Task: estimate the PBEsol result for MnB₄ [Pnnm] (spin polarisation off).
Answer: density of states within about 0.4 eV of the Fermi level 0.342 states/eV per atom

Task: estimate the r²SCANh result for GeCSi₁₀ [Cm] (shear strain of +3.38% between the [010] and [001] directions).
Answer: theoretical smallest direct gap 0.511 eV

Task: estimate the PET-OMat-S (machine-learned potential) result for Ta₃W₂C₅ [R-3m].
Answer: bulk modulus 331 GPa

Q: What does PET-OMat-S (machine-learned potential) give for ZrSnTe₄ [Cmmm]?
A: The energy of formation is -0.34 eV per atom.

Task: estimate the PBE result for Ni2FeMo [P4/mmm].
Answer: density of states within about 0.2 eV of the Fermi level 0.808 states/eV per atom, mean Fermi velocity 3.346 10⁵ m/s, spin polarisation near the Fermi level -28.11 % and largest spin moment on one atom 2.664 μB

Q: What does GFN1-xTB (tight binding) give for Ga₄As₃Bi [Pmm2] ((001) in-plane biaxial strain of +1.5%)?
A: The volume is 27.5 Å³ per atom.

Q: What does PBEsol give for NbSi₃C₄ [P3m1]?
A: The volume is 11.2 Å³ per atom.

Q: What does r2SCAN give for AgCuAl₂ [Pmm2] (under uniaxial strain of +1.5% in the [001] direction)?
A: The lattice constant a is 2.847 Å, the lattice constant b is 4.203 Å, the lattice constant c is 4.993 Å, the density is 6.263 g/cm³, the mean distance to the nearest neighbour is 2.659 Å and the shortest distance from Ag to its first shell of neighbours is 2.701 Å.

Task: estimate the PET-OMAD-S (machine-learned potential) result for MgZn3O4 [R3m] (-1% biaxial strain in the (10-10) plane).
Answer: energy relative to the unstrained cell 1.369 meV/atom and mean in-plane stress, positive in tension -1.824 GPa

Task: estimate the WC result for orthorhombic NiGe ((001) in-plane biaxial strain of +2%).
Answer: density of states within about 0.2 eV of the Fermi level 0.306 states/eV per atom

Q: What does MACE-MPA-0 (machine-learned potential) give for Cu₂SiO₄ [I4₁/amd] (under uniaxial strain of -1.5% in the [001] direction) (remark: doubtful: it relaxed to a cell whose proportions differ from the given one's by over 8%)?
A: The volume is 11.6 Å³ per atom.

Q: What does optB88-vdW give for NaYAsBr [P4/mmm] (biaxially strained by -3% in the (001) plane, cell otherwise fixed)?
A: The lowest optical phonon at the zone centre (negative if imaginary) is 62.72 cm⁻¹.

In the lab, CsCdBr3 (Pm-3m) shows a = 5.33 Å (diffraction). In the lab, CsCdBr3 (hexagonal, P63/mmc) shows a density of 4.77 g/cm³.
Q: What does r2SCAN give for cubic perovskite CsCdBr₃?
A: The density is 4.714 g/cm³, the mean distance to the nearest neighbour is 3.004 Å, the lattice constant a is 5.549 Å and the mean distance from the Cd site to its 6 nearest neighbours is 2.774 Å.

Q: What does r2SCAN give for InGa2N3 [C222] (remark: without LO-TO splitting)?
A: The top optical phonon is 665 cm⁻¹.

Task: estimate the RPBE+U result for a sheet of NiO8Cl2 (+1% biaxial strain in its plane).
Answer: ionization potential 8.77 eV

Q: What does PET-OMAD-S+D3(BJ) (machine-learned potential) give for W₂S₃Se [Pmc2₁]?
A: The volume is 17.1 Å³ per atom.